Computed values

Calculations on orthorhombic BaSrZr2O6 in Cmcm (+0.8% (001) biaxial strain) with mBJ yield a calculated smallest direct gap of 4.361 eV.
Calculations on In3Ga4P7 in R3m (-4.5% biaxial strain in the (0001) plane) with PBEsol yield a volume of 21 Å³ per atom.
With MACE-MPA-0 (machine-learned potential), we obtain for Ac2ZnSn in Fm-3m (-0.5% biaxial strain in the (001) plane) an energy relative to the unstrained cell of 0.174 meV/atom and a mean in-plane stress, positive in tension of -0.180 GPa.
Calculations on NbMnC in Pnc2 with PBEsol (remark: without LO-TO splitting) yield a top optical phonon of 820 cm⁻¹.
Calculations on Mg2ZnO3 in Pmmm with PBEsol yield a static permittivity of 14.
Calculations on rhombohedral Li2CaMn3O8 in R-3m with HSE06 yield a net moment of 0.6 μB per atom.
Calculations on orthorhombic CsRbPt3S4 in Cmcm with r2SCAN yield a volume of 27 Å³ per atom.
With SevenNet-l3i5 (machine-learned potential), we obtain for tetragonal HfCoB2 in I-4m2 (remark: doubtful: it relaxed to a cell whose proportions differ from the given one's by over 8%) a lowest optical phonon at the zone centre (negative if imaginary) of 77.22 cm⁻¹.
Calculations on tetragonal NaBe2Ge2 in P4/nmm with PET-OMAD-S (machine-learned potential) yield an elastic constant C44 of 31.49 GPa, a Poisson's ratio (Hill average) of 0.259, a longitudinal speed of sound in a polycrystal of 5.416 km/s, a transverse speed of sound in a polycrystal of 3.090 km/s and an elastic Debye temperature of 412.8 K.
With rev-vdW-DF2, we obtain for orthorhombic AuBiH4 in Cmmm (at 4 GPa) a lattice constant a of 6.342 Å, a lattice constant b of 6.809 Å, a lattice constant c of 3.288 Å, a density of 9.590 g/cm³, a mean distance to the nearest neighbour of 1.873 Å and a shortest distance from Au to its first shell of neighbours of 1.739 Å.
Calculations on rhombohedral Co3Sn2S2 in R-3m (+1% (0001) biaxial strain) with TASK yield a net moment of 0.5 μB per atom. When unstrained Co3Sn2S2 (shandite, R-3m) is measured, the saturation moment per atom is 0.12 μB (single crystal, 5 K, VSM hysteresis loop with fit).
Calculations on monoclinic SnGe3HfSiN8 in Pm with LDA yield a calculated band gap of 1.4 eV.